Simulation summary

Within DFT-HSE06, cubic gallium aluminum antimonide GaAl3Sb4 (P-43m) is found to have a theoretical energy gap of 1.1 eV. Within DFT-r2SCAN, a dilute O solute in hexagonal titanium molybdenum nitride TiMoN2 (P-6m2) is found to have a N-site substitutional solution enthalpy of O of -2.24 eV, a ΔH_sol(O on N site) at saturation of 1.35 eV and a relaxation volume of O on the N site of 0.2 Å3. Within DFT-HSE06, triclinic manganese titanium oxide Mn2TiO5 (P-1) is found to have a theoretical energy gap of 2.6 eV. the B2 CoZr (211) surface (Pm-3m) was studied in DFT-r2SCAN, where its electron work function equals 3.6 eV. Within r2SCAN+U, the tetragonal copper zirconium oxide Cu2ZrO4 (103) surface (I41/a) is found to have a surface energy σ of 1.7 J m-2. Within DFT-PBEsol, hcp Ir (P63/mmc) is found to have a volume per atom of 14 Å³/atom. In experiments on Ir (Fm-3m), the volume is 14.15 Å³/atom (diffraction). tetragonal Pb2Sr7B2N4 (P4/nmm) (elements: metals) was studied in r2SCAN+rVV10 (remark: another defect is cheaper), where its ΔE for the lowest-energy site swap of two unlike atoms equals 2.17 eV. Within r2SCAN+rVV10, the orthorhombic Ge2Te2Se (021) surface (Cmc21) is found to have a surface energy σ of 0.3 J m-2. Within DFT-r2SCAN, tetragonal protactinium palladium gallium antimonide PaPdGa4Sb (P4/mmm) is found to have a ΔHf of -0.4 eV per atom. triclinic CoTa2F12·2H2O (P-1) was studied in r2SCAN+rVV10, where its ΔHf equals -2.7 eV per atom. rhombohedral indium gallium oxide InGa3O6 (R3m) was studied in HSE06+D3, where its ΔHf equals -1.9 eV per atom. Within DFT-r2SCAN, Hf19C12Te5 (P2/m) is found to have a bulk modulus of 168 GPa. tetragonal Ga3Cu3Si5P8S4 (I-4) was studied in a search for surface states (r2SCAN) (remark: may differ on a face or cut of like energy; a learned potential puts a cut that couldn't be used 0.13 J/m² lower), where its theoretical total in-gap energy width of surface states equals 1.42 eV. monoclinic PtZn38GeTe40 (Pm) was studied in r2SCAN+rVV10, where its mass density equals 5.79 g/cm³, its energy above the convex hull of competing phases equals 39 meV per atom and its E_coh per atom equals 2.67 eV per atom. Within DFT-HSE06, tetragonal copper aluminum oxide CuAlO2 (P41212) is found to have a volume per atom of 12 Å³/atom. Experiment gives CuAlO2 (R-3m) a volume of 10.04 Å³/atom (diffraction). Within HSEsol, tetragonal Al2SbAs (I-42d) is found to have a theoretical energy gap of 1.7 eV.